In the lab, CsPbF3 (Pm-3m) shows a refractive index of 1.599 (powder, at 589 nm, grain immersion). We ran r²SCAN shifted to the HSE06 gap on cesium lead fluoride (CsPbF₃) (space group R3c, #161) and found that its zero-frequency electronic refractive index is 1.69, its electronic contribution to the dielectric constant is 2.84, its refractive index at 589 nm is 1.72, its static electronic birefringence is 0.003, its birefringence at 589 nm is 0.003 and its V-number is 31.
We ran r²SCAN shifted to the HSE06 gap on CsPbNpO₆ (space group Imma, #74) and found that its zero-frequency electronic refractive index is 2.16, its electronic contribution to the dielectric constant is 4.65, its refractive index at 589 nm is 2.31, its static electronic birefringence is 0.090, its birefringence at 589 nm is 0.099 and its direct optical absorption onset E_onset at 1 μm⁻¹ is 2.90 eV.
We ran r²SCAN+rVV10 shifted to the HSE06 gap on RbPbBr3 (space group Pnma) and found that its zero-frequency electronic refractive index is 2.01, its electronic contribution to the dielectric constant is 4.04, its refractive index at 589 nm is 2.09, its static electronic birefringence is 0.068, its birefringence at 589 nm is 0.079 and its V-number is 18.
When NaLiReBr₆ (space group P-31c, #163) is calculated with r²SCAN+rVV10 shifted to the HSE06 gap, the zero-frequency electronic refractive index is 2.04, the electronic contribution to the dielectric constant is 4.16, the refractive index at 589 nm is 2.15, the static electronic birefringence is 0.006, the birefringence at 589 nm is 0.014 and the direct optical absorption onset E_onset at 1 μm⁻¹ is 2.81 eV.
When TlCrPa₂O₈ (space group Cmmm, #65) is calculated with r²SCAN shifted to the HSE06 gap, the zero-frequency electronic refractive index is 2.16, the electronic contribution to the dielectric constant is 4.65, the refractive index at 589 nm is 2.22, the static electronic birefringence is 0.170, the birefringence at 589 nm is 0.193 and the V-number is 24.
When Na₂Nb₂(P₂O₇)₃ (space group P6₃/m, #176) is calculated with r²SCAN shifted to the HSE06 gap, the zero-frequency electronic refractive index is 1.68, the electronic contribution to the dielectric constant is 2.83, the refractive index at 589 nm is 1.72, the static electronic birefringence is 0.058, the birefringence at 589 nm is 0.068 and the V-number is 25.
We ran r²SCAN+rVV10 shifted to the HSE06 gap on Rb2Ag2SiS4 (space group C2/c) and found that its zero-frequency electronic refractive index is 2.11, its electronic contribution to the dielectric constant is 4.46, its refractive index at 589 nm is 2.19, its static electronic birefringence is 0.109, its birefringence at 589 nm is 0.130 and its V-number is 19.
When Tl₃Cd₂F₇ (space group I4/mmm, #139) is calculated with r²SCAN shifted to the HSE06 gap, the zero-frequency electronic refractive index is 1.79, the electronic contribution to the dielectric constant is 3.19, the refractive index at 589 nm is 1.82, the static electronic birefringence is 0.016, the birefringence at 589 nm is 0.017 and the V-number is 30.
When Ba3GeO5 (tetragonal) is measured, the refractive index is 1.9 (at 589 nm, least principal value). We ran r²SCAN shifted to the HSE06 gap on Ba₃GeO₅ (space group R3m, #160) and found that its zero-frequency electronic refractive index is 1.82, its electronic contribution to the dielectric constant is 3.30, its refractive index at 589 nm is 1.85, its static electronic birefringence is 0.005, its birefringence at 589 nm is 0.005 and its V-number is 38.
We ran r²SCAN shifted to the HSE06 gap on Hf2SnF11 (space group Ibam) and found that its zero-frequency electronic refractive index is 1.77, its electronic contribution to the dielectric constant is 3.12, its refractive index at 589 nm is 1.21, its static electronic birefringence is 0.085, its birefringence at 589 nm is 0.233 and its direct optical absorption onset E_onset at 1 μm⁻¹ is 1.63 eV.
When La2TiP2N6 (space group R-3m) is calculated with r²SCAN shifted to the HSE06 gap, the zero-frequency electronic refractive index is 2.72, the electronic contribution to the dielectric constant is 7.42, the refractive index at 589 nm is 2.93, the static electronic birefringence is 0.148, the birefringence at 589 nm is 0.132 and the direct optical absorption onset E_onset at 1 μm⁻¹ is 2.57 eV.
We ran r²SCAN+rVV10 shifted to the HSE06 gap on RbKSbF₅ (space group Cmcm, #63) and found that its zero-frequency electronic refractive index is 1.57, its electronic contribution to the dielectric constant is 2.48, its refractive index at 589 nm is 1.59, its static electronic birefringence is 0.058, its birefringence at 589 nm is 0.064 and its V-number is 45.
When Gd₂SiO₄Te (space group Pbcm, #57) is calculated with r²SCAN shifted to the HSE06 gap, the zero-frequency electronic refractive index is 2.31, the electronic contribution to the dielectric constant is 5.32, the refractive index at 589 nm is 2.42, the static electronic birefringence is 0.058, the birefringence at 589 nm is 0.081 and the V-number is 12.
When C₄H₁₀Sb (space group P-1, #2) is calculated with r²SCAN+rVV10 shifted to the HSE06 gap, the zero-frequency electronic refractive index is 2.11, the electronic contribution to the dielectric constant is 4.47, the refractive index at 589 nm is 2.70, the static electronic birefringence is 0.827, the birefringence at 589 nm is 2.195 and the direct optical absorption onset E_onset at 1 μm⁻¹ is 1.88 eV.
When Li7Nb8O24 (space group P1) is calculated with r²SCAN shifted to the HSE06 gap, the zero-frequency electronic refractive index is 2.20, the electronic contribution to the dielectric constant is 4.82, the refractive index at 589 nm is 2.34, the static electronic birefringence is 0.139, the birefringence at 589 nm is 0.274 and the direct optical absorption onset E_onset at 1 μm⁻¹ is 2.27 eV.
When Zr₂FePtSb₂ (space group I-42d, #122) is calculated with r²SCAN shifted to the HSE06 gap, the zero-frequency electronic refractive index is 4.03, the electronic contribution to the dielectric constant is 16.3, the refractive index at 589 nm is 5.74, the static electronic birefringence is 0.032, the birefringence at 589 nm is 0.146 and the direct optical absorption onset E_onset at 1 μm⁻¹ is 2.08 eV.
We ran r²SCAN shifted to the HSE06 gap on Cs₂Li₁₄Pb₃O₁₄ (space group Immm, #71) and found that its zero-frequency electronic refractive index is 1.89, its electronic contribution to the dielectric constant is 3.57, its refractive index at 589 nm is 1.94, its static electronic birefringence is 0.035, its birefringence at 589 nm is 0.040 and its V-number is 21.
When ZnS (cubic, F-43m) is measured, the electronic permittivity is 5.13. When ZnS (wurtzite, P63mc) is measured, the size of the birefringence is 0.004 (single crystal, at 1400 nm). When ZnS (zincblende, F-43m) is measured, the refractive index is 2.37 (average index). We ran r²SCAN shifted to the HSE06 gap on 15R-ZnS (space group R3m) and found that its zero-frequency electronic refractive index is 2.28, its electronic contribution to the dielectric constant is 5.21, its refractive index at 589 nm is 2.37, its static electronic birefringence is 0.007, its birefringence at 589 nm is 0.008 and its V-number is 20.
When V(BF₄)F (space group C2/c, #15) is calculated with r²SCAN+U shifted to the HSE06 gap, the zero-frequency electronic refractive index is 1.39, the electronic contribution to the dielectric constant is 1.93, the refractive index at 589 nm is 1.40, the static electronic birefringence is 0.040, the birefringence at 589 nm is 0.043 and the V-number is 91.
We ran r²SCAN+U shifted to the HSE06 gap on Li₂NiTiO₄ (space group P2/m, #10) and found that its zero-frequency electronic refractive index is 2.09, its electronic contribution to the dielectric constant is 4.36, its refractive index at 589 nm is 2.15, its static electronic birefringence is 0.218, its birefringence at 589 nm is 0.258 and its V-number is 22.
When Mn₂Nb₃VO₁₂ (space group Pc, #7) is calculated with r²SCAN+U shifted to the HSE06 gap, the zero-frequency electronic refractive index is 2.37, the electronic contribution to the dielectric constant is 5.63, the refractive index at 589 nm is 2.56, the static electronic birefringence is 0.144, the birefringence at 589 nm is 0.184 and the direct optical absorption onset E_onset at 1 μm⁻¹ is 2.41 eV.
We ran r²SCAN+rVV10 shifted to the HSE06 gap on C₁₂H₈CuN₄O₂ (space group P-1, #2) and found that its zero-frequency electronic refractive index is 1.84, its electronic contribution to the dielectric constant is 3.37, its refractive index at 589 nm is 1.90, its static electronic birefringence is 0.495, its birefringence at 589 nm is 0.545 and its V-number is 18.
We ran r²SCAN shifted to the HSE06 gap on Gd₂W₂O₉ (space group P-1, #2) and found that its zero-frequency electronic refractive index is 2.16, its electronic contribution to the dielectric constant is 4.68, its refractive index at 589 nm is 2.22, its static electronic birefringence is 0.162, its birefringence at 589 nm is 0.187 and its V-number is 29.
When CuC₃NH₄I (space group P-1, #2) is calculated with r²SCAN+rVV10 shifted to the HSE06 gap, the zero-frequency electronic refractive index is 2.03, the electronic contribution to the dielectric constant is 4.13, the refractive index at 589 nm is 2.18, the static electronic birefringence is 0.238, the birefringence at 589 nm is 0.391 and the direct optical absorption onset E_onset at 1 μm⁻¹ is 2.40 eV.
When Na₂Ni₂FeO₆ (space group C2/m, #12) is calculated with r²SCAN+U shifted to the HSE06 gap, the zero-frequency electronic refractive index is 2.30, the electronic contribution to the dielectric constant is 5.28, the refractive index at 589 nm is 2.52, the static electronic birefringence is 0.654, the birefringence at 589 nm is 0.837 and the direct optical absorption onset E_onset at 1 μm⁻¹ is 2.31 eV.
When Al₂SeO₆ (space group Pnnm, #58) is calculated with r²SCAN shifted to the HSE06 gap, the zero-frequency electronic refractive index is 1.82, the electronic contribution to the dielectric constant is 3.31, the refractive index at 589 nm is 1.84, the static electronic birefringence is 0.093, the birefringence at 589 nm is 0.097 and the V-number is 56.
We ran r²SCAN+rVV10 shifted to the HSE06 gap on K₃LiPa₂S₆ (space group C2/m, #12) and found that its zero-frequency electronic refractive index is 2.10, its electronic contribution to the dielectric constant is 4.41, its refractive index at 589 nm is 2.23, its static electronic birefringence is 0.106, its birefringence at 589 nm is 0.140 and its direct optical absorption onset E_onset at 1 μm⁻¹ is 2.21 eV.
When Ra₂CaPoO₆ (space group Fm-3m, #225) is calculated with r²SCAN shifted to the HSE06 gap, the zero-frequency electronic refractive index is 1.98, the electronic contribution to the dielectric constant is 3.94, the refractive index at 589 nm is 2.04, the V-number is 25, the direct optical absorption onset E_onset at 1 μm⁻¹ is 3.58 eV and the theoretical absorption edge offset above Eg is 0.46 eV.
We ran r²SCAN shifted to the HSE06 gap on SrBi₂O₃(TeO₃) (space group R3, #146) and found that its zero-frequency electronic refractive index is 2.17, its electronic contribution to the dielectric constant is 4.71, its refractive index at 589 nm is 2.26, its static electronic birefringence is 0.130, its birefringence at 589 nm is 0.148 and its V-number is 17.
We ran r²SCAN+rVV10 shifted to the HSE06 gap on Cs₂LiGdI₆ (space group Fm-3m, #225) and found that its zero-frequency electronic refractive index is 1.90, its electronic contribution to the dielectric constant is 3.61, its refractive index at 589 nm is 1.95, its V-number is 24, its direct optical absorption onset E_onset at 1 μm⁻¹ is 3.86 eV and its theoretical absorption edge offset above Eg is 0.07 eV.
When TlCO₃ (space group R-3, #148) is calculated with r²SCAN shifted to the HSE06 gap, the zero-frequency electronic refractive index is 1.89, the electronic contribution to the dielectric constant is 3.56, the refractive index at 589 nm is 1.94, the static electronic birefringence is 0.207, the birefringence at 589 nm is 0.232 and the V-number is 20.
We ran r²SCAN+rVV10 shifted to the HSE06 gap on Na₈Bi₂Te (space group Immm, #71) and found that its zero-frequency electronic refractive index is 2.91, its electronic contribution to the dielectric constant is 8.47, its refractive index at 589 nm is 3.56, its static electronic birefringence is 0.147, its birefringence at 589 nm is 0.338 and its direct optical absorption onset E_onset at 1 μm⁻¹ is 0.74 eV.